* Pd3Al (P4/mbm, no. 127): DFT-r2SCAN optical reflectance for 589 nm light 61.84 %, 589 nm refractive index 3.253, 193 nm refractive index 1.368, imaginary part of the refractive index at 193 nm 1.480
* Hg2Zn2S3Te (P3m1), (11-20) surface, 8.1 Å film: DFT-r2SCAN surface formation energy 0.10 J m-2
* AlB2-type vanadium diboride, Br replacing B, site fraction 1/16: PBEsol+DMFT largest long-lived d-shell local moment in the paramagnetic state 0.279 μ_B, largest instantaneous d-electron local moment 1.865 μ_B
* MgZnTe2, (110) film, about 11 Å thick, with S for the outermost Te: DFT-HSE06 conduction band minimum below the vacuum level 3.53 eV
* NaMoF6 (Fm-3m), (001) surface, 12.6 Å film: MACE-MPA-0 (machine-learned potential) surface formation energy 0.14 J m-2
* Nb5Pt4Cu (P4/mmm, no. 123), neutral Nb-on-Pt antisite (site 1 of 2), calculated in a cell of 40 atoms: r2SCAN+SOC electronic density of states near the Fermi level (within about 0.4 eV) 0.745 states/eV per atom
* SrGaSb (Pnma, no. 62): DFT-PBEsol (remark: without LO-TO splitting) highest phonon wavenumber at q = 0 (without LO–TO splitting) 189 1/cm
* TiRu2Ge, (110) slab, thickness ≈ 8 Å, Sn substituted for the outermost Ge: WC vacuum work function 4.19 eV
* Nb2Ru2Au (P4/mbm, no. 127), Cu replacing Au, site fraction 1/6: mBEEF electronic density of states near the Fermi level (within about 0.4 eV) 0.605 states/eV per atom
* ReSeTe, neutral Te-on-Se antisite (site 2 of 2) in a sheet, calculated in a cell of 36 atoms: r2SCAN+D3(BJ) (remark: doubtful) conduction band minimum below the vacuum level 3.86 eV
* InAlS2 (100) (I4/mcm, no. 140), t_film = 11.7 Å: DFT-r2SCAN surface formation energy 0.17 J m-2
* YTi2Fe9 (R-3m), neutral Fe vacancy (12-fold site), 36-atom cell, from the pure elements: PET-OMat-S (machine-learned potential) (remark: doubtful: a label or description may not fit the structure that was computed) defect formation energy 1.27 eV
* Y2HfN3 (I4/mmm, no. 139), Bi replacing Y, site fraction 1/10: PET-OMat-S (machine-learned potential) substitution energy E_sub 5.87 eV
* BeZn3S4 (P-43m, no. 215): DFT-PBEsol mean atomic volume 17.9 Å3/atom
* MgIrZn2 (100) (I4/mmm, no. 139), t_film = 3.8 Å: HISS+SOC (remark: doubtful) vacuum work function 3.12 eV
* wolframite-type nickel(II) molybdate (P2/c, no. 13), Ga replacing Ni, site fraction 1/4: DFT-PBEsol (remark: not the ground state) substitution energy E_sub -2.46 eV
* MoSi2-type Au2Al (100), t_film = 8.3 Å: DFT-r2SCAN vacuum work function 4.53 eV
* GaGeSb (P-3m1), Si substituting for Ge, 1 in 8: r2SCAN+SOC substitution energy E_sub 0.19 eV
* EuFe2P2 (I4/mmm), neutral Fe-on-Eu antisite, 25-atom cell: DFT-PBEsol electronic density of states near the Fermi level (within about 0.4 eV) 1.365 states/eV per atom, electron spin polarization in an energy window around EF 50.49 %, M_tot per cell 28.71 μ_B, largest local spin magnetic moment μ_spin 6.611 μ_B
* matlockite-type BaFI (P4/nmm, no. 129): DFT-PBEsol unit-cell parameter a 4.615 Å, lattice parameter c 7.903 Å, density 5.587 g/cm3, average nearest-neighbor distance 2.970 Å, separation of the closest pair of atoms 2.676 Å; vs experiment: a = 4.654 Å; BaFI (P4/nmm): density 5.45 g/cm³ (Eu-doped)
* Mg2ZrTiO6 (R3, no. 146): DFT-HSE06 mean atomic volume 10.8 Å3/atom
* TaNbSi, (110) slab, ~9 Å thick ({112} of the parent tetragonal lattice): DFT-PBEsol unit-cell parameter a 5.025 Å, b lattice parameter 8.682 Å, average nearest-neighbor distance 2.588 Å, vertical distance between the top and bottom atoms 7.045 Å
* HfCoAl2, (001) slab, film thickness ~13 Å, plane indexed on the ordered lattice: WC electronic density of states near the Fermi level (within about 0.2 eV) 0.447 states/eV per atom
* Ta4SiSe8 (F-43m), Sb substituting for Si, 1 in 4: DFT-HSE06 electronic density of states near the Fermi level (within about 0.4 eV) 0.452 states/eV per atom